{"formula": "In2PAs", "sg": "P3m1, #156", "xc": "r2SCAN", "volume per atom [A^3/atom]": 27.1}
{"formula": "RuPdIr2Ge4", "sg": "Pm, #6", "xc": "PBEsol", "volume per atom [A^3/atom]": 15.2}
{"formula": "LaYAl2O6", "sg": "R32, #155", "case": "-3% [0001] uniaxial strain", "xc": "PBE", "volume per atom [A^3/atom]": 10.6}
{"formula": "InGa5Te6", "sg": "Cm, #8", "xc": "r²SCAN+D3(BJ)", "volume per atom [A^3/atom]": 31.3}
{"formula": "AlCu", "sg": "R-3m, #166", "xc": "EAM (force field)", "remark": "doubtful: it relaxed to a cell whose proportions differ from the given one's by over 8%", "volume per atom [A^3/atom]": 14.4, "observed": "AlCu (C2/m): volume 14.03 Å³/atom (diffraction)"}
{"formula": "MgCdTe2", "sg": "I-42d, #122", "xc": "LDA", "volume per atom [A^3/atom]": 32.4}
{"formula": "Li3Ge2", "sg": "P4/mbm, #127", "xc": "PET-OMat-S (machine-learned potential)", "volume per atom [A^3/atom]": 17.0}
{"formula": "calcium chromate", "sg": "I41/amd, #141", "xc": "PET-OMat-S (machine-learned potential)", "volume per atom [A^3/atom]": 14.2, "observed": "volume 13.89 Å³/atom (diffraction)"}